Benchmark for CaGa2Se4 (Fddd)

Volume: calculated: HSE06 25.59 Å³/atom; r²SCANh 25.39 Å³/atom; r²SCAN 25.46 Å³/atom | experiment: 25.00 Å³/atom (diffraction)
Density: calculated: HSE06 4.59 g/cm³; r²SCANh 4.63 g/cm³; r²SCAN 4.62 g/cm³ | experiment: 4.68 g/cm³ (BaIn2Se4 type, directly measured density)